{"compound": "wurtzite GaN", "space_group": "P63mc", "system": "+1% biaxial strain in the (0001) plane", "method": "PBEsol", "elastic strain energy [meV per atom]": 2.869, "average of the two in-plane principal stresses (tension taken as positive) [GPa]": 4.133}
{"compound": "PdNi", "space_group": "R-3m, no. 166", "system": "under biaxial strain of -1% in the (0001) plane", "method": "MACE-MPA-0 (machine-learned potential)", "elastic strain energy [meV per atom]": 2.912, "average of the two in-plane principal stresses (tension taken as positive) [GPa]": -3.595}
{"compound": "AlGaN2", "space_group": "P3m1", "method": "PBE", "C33 [GPa]": 367.4, "C44 [GPa]": 96.95, "Poisson's ratio (Voigt–Reuss–Hill average)": 0.246, "Vickers hardness predicted by an empirical model [GPa]": 16.92, "vL (polycrystal) [km/s]": 8.485, "polycrystalline transverse sound velocity [km/s]": 4.923}
{"compound": "WZ InP", "lab value": "InP (F-43m): shear modulus = 33 GPa, Young's modulus = 89 GPa, Poisson's ratio = 0.292 (isotropic average of measured elastic constants); InP (cubic, F-43m): Knoop hardness = 4.22 GPa", "method": "r²SCAN", "G_Hill [GPa]": 34.30, "Young's modulus E in the Hill approximation [GPa]": 88.13, "energy relative to zinc blende [meV per atom]": 5.45, "Poisson's ratio (Voigt–Reuss–Hill average)": 0.285, "Vickers hardness predicted by an empirical model [GPa]": 5.179}